Calculated properties

## Hf₂N₂Se (space group P6₃/mmc)
PET-OMat-S (machine-learned potential) results
bulk modulus: 163 GPa

## Ir-Pt-Ag-Cu compound IrPtAg₂Cu₆ (space group Pm)
HSE06 results
energy of formation: 0.04 eV/atom

## vacancy-ordered double perovskite PdCs₂I₆
PBEsol results
longitudinal speed of sound in a polycrystal: 1.917 km/s
transverse speed of sound in a polycrystal: 1.014 km/s
elastic Debye temperature: 99.64 K

## Ga₂In₂SeS₃ (space group Pm)
r2SCAN results
energy of formation: -0.60 eV/atom

## cerium copper germanide CeCuGe (space group P6₃/mmc), +1.6% biaxial strain in the (0001) plane
AM05+SOC results
net moment: 0.28 μB/atom
experimental value: unstrained CeCuGe (P63/mmc): saturation moment per atom 0.4 μB (powder, 4.2 K, magnetization to 35 T extrapolated to zero field)

## Co-Ni-Al compound Co₂NiAl (space group P4/mmm)
r2SCAN results
volume: 11.2 Å³/atom

## ε-tantalum(III) nitride (space group P6̄2m), at 6 GPa
PBEsol results
remark: without LO-TO splitting
top optical phonon: 726 cm-1

## zirconium ruthenium telluride ZrRuTe (space group F4̄3m), +1.6% uniaxial strain along [111]
DSH results
calculated smallest direct gap: 1.428 eV

## yttrium rhodium telluride YRhTe (space group F4̄3m)
OFR2 results
energy of formation: -1.18 eV/atom

## Au2Cu (space group I4/mmm)
TM results
density of states within about 0.2 eV of the Fermi level: 0.275 states/eV per atom
mean Fermi velocity: 10.43 10⁵ m/s

## Mg2PbSnSe4 (space group Pmm2)
DD-r²SCANH results
calculated band gap: 1.35 eV

## Hg₃MgSeTe₃ (space group R3m)
SOGGA results
volume: 32.5 Å³/atom

## Ag-Ir compound AgIr₇ (space group P4/mmm)
BLYP results
density of states within about 0.2 eV of the Fermi level: 1.048 states/eV per atom

## strontium silver sulfide SrAg₂S₂ (space group P3̄m1)
r2SCAN results
density: 5.471 g/cm³
mean distance to the nearest neighbour: 2.726 Å
lattice constant a: 4.283 Å
lattice constant c: 7.020 Å
mean distance from the S site to its 4 nearest neighbours: 2.664 Å

## half-Heusler PtHfGe
PBEsol results
lowest optical phonon at the zone centre (negative if imaginary): 173.3 cm⁻¹
birefringence (extraordinary less ordinary index): 0.000

## B1 caesium fluoride
PBEsol results
mean electron mass: 0.40 m_e